Calculated properties

At the MACE-MPA-0 (machine-learned potential) level, Zr4CoAg (No. 97) shows a K0 of 113 GPa.
At the PET-OMat-S (machine-learned potential) level, MnCoNi2 (No. 47) shows a K0 of 157 GPa.
At the PET-MAD-S 1.6 (machine-learned potential) level, Nb2CSi (No. 166) shows a K0 of 197 GPa.
According to revPBE, Cu3Au-type TaIr3 has a K0 of 315 GPa.
At the MACE-MPA-0 (machine-learned potential) level, Ag2Ta2P3Cl3 (Amm2) shows a K0 of 59 GPa.
According to PET-MAD-S 1.6 (machine-learned potential), ordered In0.75Ga0.25P0.25Sb0.75 (No. 25) has a K0 of 48 GPa.
According to PET-OMAD-S+D3(BJ) (machine-learned potential), ordered In0.5Ga0.5N (No. 166) has a K0 of 203 GPa.
At the DFT (r2SCAN) level, CsCl-type RuTi shows a K0 of 229 GPa.
At the DFT (r2SCAN) level, cubic HgF2 shows a K0 of 106 GPa. In experiments on HgF2 (Fm-3m), the bulk modulus is 94.4 GPa (powder, high-pressure X-ray diffraction).
According to MACE-MPA-0 (machine-learned potential), Ag2Co3 (No. 166) has a K0 of 126 GPa.
At the r²SCAN+D4 level, trigonal Te shows a K0 of 21 GPa. As measured, Te (P3121) has a bulk modulus of 23 GPa (measurement temperature between 1 and 300 K).
According to DFT-PBEsol, ordered Ta0.5Nb0.5Ru3 (No. 123) has a K0 of 302 GPa.
According to DFT-PBEsol, In2GaAlO6 (R3) has a K0 of 195 GPa.
According to PBE+D3(BJ), In2CS (No. 156) has a K0 of 71 GPa.
According to MACE-MPA-0 (machine-learned potential), HfTa3C4 (No. 221) has a K0 of 354 GPa.
According to MACE-MPA-0 (machine-learned potential), CoRuNi (No. 156) has a K0 of 228 GPa.